As measured, Ag3AsS3 (C2/c) has a volume of 21.53 Å³/atom (diffraction). We ran DFT (r2SCAN) on Ag₃AsS₃ (space group C2/c) and found that its mean atomic volume is 21.8 Å³ per atom. When a random alloy of Bi1.875La0.125S3 (space group Pnma) is calculated with r2SCAN+rVV10, the mean atomic volume is 25.1 Å³ per atom. We ran DFT (r2SCAN) on a substitutionally disordered alloy of Sr₃Al₂Sn₁.₅Si₀.₅ (space group Immm) and found that its mean atomic volume is 30.9 Å³ per atom. When SrGeOSe₂ (space group P2₁2₁2₁) is calculated with DFT (r2SCAN), the mean atomic volume is 24.9 Å³ per atom. We ran DFT (r2SCAN) on a random alloy of W0.25Mo0.75B (space group I41/amd) and found that its mean atomic volume is 10.3 Å³ per atom. We ran r2SCAN+rVV10 on a substitutionally disordered alloy of Sn₀.₇₅₆Ca₀.₂₄₄Te (space group Fm3̄m) and found that its mean atomic volume is 32.1 Å³ per atom. When a substitutionally disordered alloy of Ge₀.₈₅₇Pb₀.₁₄₃Te (space group R3m) is calculated with r2SCAN+rVV10, the mean atomic volume is 28.5 Å³ per atom. We ran r2SCAN+rVV10 on TaWTe₄ (space group Cm) and found that its mean atomic volume is 26.1 Å³ per atom. As measured, HoNiO3 (Pnma) has a volume of 10.60 Å³/atom (diffraction). When HoNiO3 (space group Pnma) is calculated with DFT (r2SCAN), the mean atomic volume is 10.4 Å³ per atom. We ran DFT (r2SCAN) on a substitutionally disordered alloy of Cr₀.₇₅Ni₀.₂₅Si (space group P2₁3) and found that its mean atomic volume is 11.9 Å³ per atom. When a substitutionally disordered alloy of Cu₂GeSe₂.₂₆₇S₀.₇₃₃ (space group Imm2) is calculated with DFT (r2SCAN), the mean atomic volume is 20.7 Å³ per atom. When ZnIn2S4 (R3m) is measured, the volume is 22.90 Å³/atom (diffraction). When ZnIn₂S₄ (space group R3m) is calculated with r2SCAN+rVV10, the mean atomic volume is 22.7 Å³ per atom.